Calculated properties

titanium monoaluminide (P-6m2, hexagonal), (11-20) plane strained biaxially by -0.8% by r²SCAN => lowest optical phonon at the zone centre (negative if imaginary) 182.8 cm⁻¹
Al2B2N3As (P-6m2) by LDA+SOC => mean electron mass 0.15 electron masses
InScN<sub>2</sub> (Cm, monoclinic) by GGA-PBEsol => energy of formation -0.87 eV per atom
potassium hexachlorotellurate(IV) (Fm-3m, cubic) by GGA-PBE => calculated band gap 2.25 eV
icosahedral boron arsenide (B<sub>6</sub>As) by HSE06@PBE => calculated smallest direct gap 3.497 eV [expt.: B6As (R-3m): smallest direct gap 3.46 eV (film, room-temperature spectroscopic ellipsometry)]
Hg<sub>2</sub>PF (R3m, rhombohedral), P = 6 GPa by GGA-PBEsol => density 10.81 g/cm³, mean distance to the nearest neighbour 2.470 Å, shortest distance from P to its first shell of neighbours 2.441 Å, longest distance from P to its first shell of neighbours 2.504 Å, change in volume -25.02 %
La2ScAlO6 (I4/m) by r²SCAN => lattice constant a 5.524 Å, lattice constant c 7.884 Å, density 6.154 g/cm³, mean distance to the nearest neighbour 2.037 Å, shortest distance from La to its first shell of neighbours 2.493 Å, longest distance from La to its first shell of neighbours 2.763 Å
hafnium(IV) oxide, nanosheet by GGA-PBEsol => mean electron mass 1.45 electron masses